Calculations on tetragonal CuMnAs with DFT-r2SCAN yield a compression modulus of 86 GPa. With DFT-r2SCAN, we obtain for SrPd3AuIn [P-6m2] a DOS at E$_{F}$ with SOC of 0.35 per eV per atom. With DFT-r2SCAN, we obtain for Ti3Pd4Au [Pmma] a shortest Ti–Pd distance of 2.68 Å and a shortest Pd–Au distance of 2.78 Å. With DFT-r2SCAN, we obtain for In$_{5}$Rh$_{6}$Zr [Cmmm] a L* value of 76, a CIELAB a* (+ red, − green) of -1, a b* coordinate in CIELAB colour space of -1 and a C* (CIELAB color) of 1. Calculations on La3Au2Ga4 [C2/m] with DFT-r2SCAN yield an enthalpy of formation of -0.84 eV atom⁻¹. With DFT-r2SCAN, we obtain for SrMgAsI [R-3m] a r2SCAN band gap before spin-orbit correction of 2.17 eV. Calculations on NdNpO2I2 [P4mm] with r2SCAN+rVV10 shifted to the HSE06 gap yield a n$_{∞}$ of 2.10, an ion-clamped dielectric constant of 4.42, a refractive index n (λ = 589 nm) of 2.16, a long-wavelength Δn of 0.126, a birefringence (λ = 589 nm) of 0.148 and a V$_{d}$ of 25. Calculations on Sn$_{3}$SrI$_{8}$ [R$\bar{3}$m] with r2SCAN+rVV10 yield an electron DOS mass m$_{de}$ of 0.55 mₑ, an effective density of states for electrons at T = 300 K of 1e+19 cm^-3, an energy separation to the next conduction band of 0.53 eV, an effective hole mass of 1.0 mₑ, a DOS effective mass m*$_{DOS}$ (holes) of 2.8 mₑ and a 300 K effective density of valence-band states N$_{V}$ of 1.2e+20 cm^-3. Calculations on PuSi$_{2}$ [P6/mmm] with DFT-r2SCAN yield a bare Drude plasma energy of 2.02 eV, a lowest plasmon frequency of 16.04 eV, a LSPR quality factor −ε′/ε″ (λ = 633 nm) of 0.03, a solar absorptance at zero transmittance of 42 %, a daylight transmittance of a 10 nm film of 19 % and an avg. Im ε$_{inter}$ for λ from 800 to 2500 nm of 41. Calculations on Y$_{2}$SrO$_{4}$ [Cmcm] with GW (G₀W₀@r2SCAN) yield a calculated energy gap of 5.44 eV. In the lab, Y2SrO4 (Pnma) shows a band gap of 6.1 eV (vacuum-ultraviolet reflectance). With DFT-r2SCAN, we obtain for AgV$_{3}$ [Cmmm] an interband contribution to ε$_{2}$ at 0.5 eV of 91, an interband contribution to ε$_{2}$ at 0.75 eV of 66, an interband contribution to ε$_{2}$ at 1 eV of 49, an interband contribution to ε$_{2}$ at 1.25 eV of 40, an interband contribution to ε$_{2}$ at 1.5 eV of 34 and an interband contribution to ε$_{2}$ at 2 eV of 22. Calculations on Co-1212 (CoCu$_{2}$YSr$_{2}$O$_{7}$) with r2SCAN+U shifted to the HSE06 gap yield a n$_{∞}$ of 2.20, an ion-clamped dielectric constant of 4.84, a refractive index n (λ = 589 nm) of 2.36, a long-wavelength Δn of 0.227, a birefringence (λ = 589 nm) of 0.354 and a V$_{d}$ of 8.2.